Crystal; Space group; Case; Functional; Result; measured
Mg2Pb2Se3Te; P3m1; -; PET-MAD-S 1.6 (machine-learned potential); min. optical phonon freq. at Γ (imag. as negative) -25.52 cm-1; -
yttrium scandium indium nitride (YSc₂InN₄); I4/mmm, no. 139; -; DFT (PBEsol); "Hill shear modulus 122.0 GPa; Hill-averaged Young's modulus 301.2 GPa; elastic tensor component C11 341.0 GPa; elastic tensor component C12 100.6 GPa; elastic tensor component C13 120.8 GPa"; -
zirconium molybdenum sulfide (ZrMo₃S₈); Pmm2, no. 25; biaxially strained by +2.4% in the (010) plane, cell otherwise fixed; PBE+D3(BJ); "ΔE vs. the undeformed cell 14.76 meV/atom; average of the two in-plane principal stresses (tension taken as positive) 5.421 GPa"; -
InGa2AlP4; Pm; -1% uniaxial strain along [001]; MACE-MPA-0 (machine-learned potential); "ΔE vs. the undeformed cell 0.718 meV/atom; uniaxial stress (tension positive) -1.031 GPa"; -
indium gallium aluminum nitride (InGa₃Al₂N₆); Cm, no. 8; uniaxial strain ε = +2% along [010]; RPBE; orientationally averaged effective hole mass (harmonic average) 0.542 m_e; -
cobalt nickel silicide (CoNiSi₂); P4/mmm, no. 123; biaxially strained by -3.6% in the (100) plane, cell otherwise fixed; DFT (PBEsol); "DOS near EF (about ±0.2 eV) 0.457 states/eV per atom; ΔE vs. the undeformed cell 42.90 meV/atom; average of the two in-plane principal stresses (tension taken as positive) -19.57 GPa"; -
tin silicide (SnSi₉); I4̄m2, no. 119; uniaxial strain ε = -0.5% along [001]; DFT (PBEsol); mean transverse normal strain 0.146 %; -
AgCu2Al3; P2/m; -; r2SCAN meta-GGA; "lattice parameter along the a axis 4.491 Å; unit-cell parameter b 2.821 Å; cell parameter along the c axis 6.755 Å; ρ 6.130 g/cm³; mean nearest-neighbor separation 2.610 Å; conventional unit cell angle β 90.16 degrees"; -
SnPbCd₂Zn₄Te₈; Pm, no. 6; (010)-plane biaxial strain: -2.4%; DFT (PBE); computed lowest direct band-gap energy E_dir 1.259 eV; -
MoZrSe4; P-6m2; +2% biaxial strain in the (0001) plane, other dimensions held; DFT-LDA; "ΔE vs. the undeformed cell 10.52 meV/atom; average of the two in-plane principal stresses (tension taken as positive) 3.678 GPa"; -
3C-silicon carbide; F4̄3m, no. 216; -; HSE06 hybrid DFT; computed band gap 2.39 eV; band gap 2.2 eV (3C, bulk)
hafnium zirconium selenide (HfZrSe₄); -; two-dimensional structure, strained +3% along both in-plane axes; DFT (PBE); "mean nearest-neighbor separation 2.711 Å; z_max − z_min of the atomic positions 3.056 Å; shortest Zr–neighbor distance in the first coordination shell 2.729 Å; maximum distance from Zr to its first-shell neighbors 2.732 Å"; -
potassium lanthanum tin oxide (KLaSn₂O₆); P4/mmm, no. 123; -; rVV10+U; computed band gap 1.06 eV; -
InGa4As5; I-4; -; GW (G0W0@PBE); computed band gap 0.96 eV; Ga0.8In0.2As (alloy, F-43m): band gap 1.13 eV (film, 300 K, direct, epitaxial single crystal on (100) GaAs, n = 1e17 to 1e18 cm-3, electroreflectance)
CuGaSe₂ (copper gallium diselenide); Pmn2₁, no. 31; (100)-plane biaxial strain: +2%; DFT-LDA; atomic volume 21.6 A^3/atom; unstrained CuGaSe2 (I-42d): volume 21.76 Å³/atom (293 K, diffraction)
Hg5Se4Te; I-4m2; +0.5% uniaxial strain along [100]; MACE-MPA-0 (machine-learned potential); "ΔE vs. the undeformed cell 0.096 meV/atom; uniaxial stress (tension positive) 0.189 GPa"; -